Calculated properties

Formula	Space group	Case	Theory	Remark	Result	measured
Sc3TiO6	P-62m	-	HSEsol	-	largest spin moment on one atom 0.642 μB	-
Al1 Cs2 H6 Li1	Fm$\bar{3}$m, #225	-	PBEsol	-	volume 14 Å³/atom	-
ordered CdSe$_{0.5}$Te$_{0.5}$	R3m, #160	-2% (0001) biaxial strain	PBE+D3(BJ)	-	lowest optical phonon at the zone centre (negative if imaginary) 26.17 cm⁻¹	-
F6 Ni1 Zr1	Fm$\bar{3}$m, #225	-	PBEsol	-	largest spin moment on one atom 1.713 μB	-
In3 S2 Sb1 Se4	Cm, #8	-	PET-MAD-S 1.6+D3(BJ) (machine-learned potential)	-	formation energy -0.6 eV/atom	-
As7 Li5 Ni9	P$\bar{6}$, #174	-	PBE	-	largest spin moment on one atom 0.000 μB	-
As1 Ga1 In2 Sb2	Imm2, #44	-	PET-OMAD-S+D3(BJ) (machine-learned potential)	-	bulk modulus 52 GPa	-
Cd1 Li1 O4 P1	I$\bar{4}$, #82	-	PBE	without LO-TO splitting	highest zone-center phonon frequency 966 cm-1	-
Al1 N2 O1 Ta1	Fmmm, #69	-	optB88-vdW	-	volume 12 Å³/atom	-
Al2 Bi2 Ga2 Se9	Pbam, #55	-	PBE+D3(BJ)	-	mean electron effective mass 0.14 m_e	-
ordered Sn$_{0.25}$Ge$_{0.375}$Si$_{0.375}$	Cm, #8	uniaxial [100] strain of +2%, laterally clamped	PBEsol	-	energy relative to the unstrained cell 3.946 meV/atom; uniaxial stress, positive in tension 2.667 GPa	-
Al8 As6 P1 Sb1	Pmm2, #25	-	PBE	doubtful	hole mass (harmonic mean over directions) 0.422 m_e	-
ordered Mg$_{0.5}$Zn$_{0.5}$O	P3m1, #156	pressure: 15 GPa	r²SCAN	-	static dielectric constant 6	-
VO2F	P4/mmm	on the lattice of NbO2F	PBEsol	-	net magnetic moment 0.0 μB/atom	-
ScInN2	R-3m	-1.2% uniaxial strain along [1-100]	PBE	-	volume 12 Å³/atom	-
Ge3 O8 Zr1	C222, #21	-	PBEsol	-	volume 11 Å³/atom	-
Hf3 N8 Si3	P$\bar{6}$, #174	-	PBE	-	density 6.297 g/cm³; mean distance to the nearest neighbour 1.839 Å; lattice constant a 8.378 Å; lattice constant c 3.174 Å; mean distance from the Hf site to its 4 nearest neighbours 2.035 Å	-
wurtzite Si$_{0.5}$Ge$_{0.5}$	P6$_{3}$mc, #186	-	LDA	-	bulk modulus 86 GPa	-
ordered Ge$_{0.7}$Si$_{0.3}$	R3m, #160	+1.6% (10$\bar{1}$0) biaxial strain	Tersoff (force field)	-	volume 22 Å³/atom	-
Co1 Fe1	R$\bar{3}$m, #166	-	PET-OMat-S (machine-learned potential)	-	volume 11 Å³/atom	Co1 Fe1 (Pm-3m): volume = 11.66 Å³/atom (diffraction)
Al5 Ga1 N6	P3m1, #156	-	PBEsol	-	shear modulus (Hill average) 116.6 GPa; Young's modulus (Hill average) 292.7 GPa; elastic constant C11 372.8 GPa; elastic constant C12 135.2 GPa; elastic constant C13 103.8 GPa	-
As2 Mo2 O1	R$\bar{3}$m, #166	-	PBEsol	-	volume 20 Å³/atom	-
As1 Cl1 Mg1 Zn1	P3m1, #156	-	r²SCAN	doubtful: the cell's symmetry or starting geometry may have kept it from a lower structure	lattice constant a 4.345 Å; lattice constant c 6.332 Å; density 3.209 g/cm³; mean distance to the nearest neighbour 2.431 Å; shortest distance from Zn to its first shell of neighbours 2.289 Å; longest distance from Zn to its first shell of neighbours 2.289 Å	-
ordered Hf$_{0.5}$Zr$_{0.5}$O$_{2}$	P$\bar{4}$m2, #115	(001) plane strained biaxially by +2.4%, remaining dimensions unchanged	LDA	-	energy relative to the unstrained cell 23.88 meV/atom; mean in-plane stress, positive in tension 14.17 GPa	-
B2 N1 P1	P$\bar{3}$m1, #164	-	vdW-DF-C09	-	density of states within about 0.2 eV of the Fermi level 0.097 states/eV per atom	-
Bi1 Ge2 Sb1 Te5	R3m, #160	-	LDA	-	computed band gap 0.2 eV	-
Ir1 Pt1	R$\bar{3}$m, #166	(10$\bar{1}$0) plane strained biaxially by +3%, remaining dimensions unchanged	r²SCAN	-	mean distance to the nearest neighbour 2.788 Å; shortest distance from Ir to its first shell of neighbours 2.788 Å; longest distance from Ir to its first shell of neighbours 2.850 Å	-
rutile NbO$_{2}$	-	-	vdW-DF-cx	-	volume 12 Å³/atom	NbO2 (I41/a): volume = 11.69 Å³/atom (diffraction)
WO3	Imma	-	PBEsol	-	formation energy -2.2 eV/atom	WO3 (P21/c): formation enthalpy = -201.45 kcal/mol (298 K, yellow form)
Cl4 Cs1 Mn1 Rb1	I4mm, #107	antiferromagnetic order between adjacent (101) planes	PBE0	-	computed band gap 5.6 eV	-
N6 Ta1 W4 Zr1	P3m1, #156	+0.5% (0001) biaxial strain	PBEsol	-	strain normal to the (0001) plane -0.460 %	-
Cl6 K2 Sn1	P4/mnc, #128	using the K$_{2}$SnBr$_{6}$ cell parameters	PBE	-	computed smallest direct gap 2.908 eV	-